compound	symmetry	observed	functional	atomic volume [Å3/atom]
Mn<sub>2</sub>CoNiAs<sub>2</sub>	P-4m2, No. 115	-	DFT (r2SCAN)	14
NiV(BO<sub>3</sub>)<sub>2</sub>	R-3, No. 148	-	r2SCAN+U	9
Mg<sub>4</sub>Hg<sub>2</sub>CdF<sub>12</sub>	P-31m, No. 162	-	DFT (r2SCAN)	15
Pa<sub>2</sub>CoSb<sub>4</sub>	P-4m2, No. 115	-	r2SCAN+rVV10	24
MgO<sub>2</sub>H<sub>2</sub>	I4<sub>1</sub>/amd, No. 141	MgO2H2 (P-3m1): volume 8.20 Å³/atom (diffraction)	vdW-DF-cx	7
KTi2VO6	#2	-	r2SCAN+rVV10	13
P<sub>4</sub>S<sub>6</sub>Br<sub>6</sub>	R3, No. 146	-	r2SCAN+D4	32
Cs2NiPdF6	Fm-3m	-	r2SCAN+U	16
Zr<sub>2</sub>IBr<sub>3</sub>	P2<sub>1</sub>/m, No. 11	-	r2SCAN+rVV10	27
Na<sub>3</sub>AlP<sub>2</sub>	Ibam, No. 72	volume 22.63 Å³/atom (diffraction)	r2SCAN+rVV10	22
BaSrTi<sub>2</sub>Se<sub>6</sub>	C2, No. 5	-	DFT (r2SCAN)	26
SnO(OH)2	Cm	-	r2SCAN+rVV10	11
KWPN<sub>4</sub>	I-4, No. 82	-	DFT-PBE	18
Nb4Tc3Si	P4mm	-	DFT (r2SCAN)	16
HfONH	Pnma, No. 62	-	r2SCAN+D4	9
O3-LiMoO<sub>2</sub>	-	-	hybrid DFT (HSE06)	9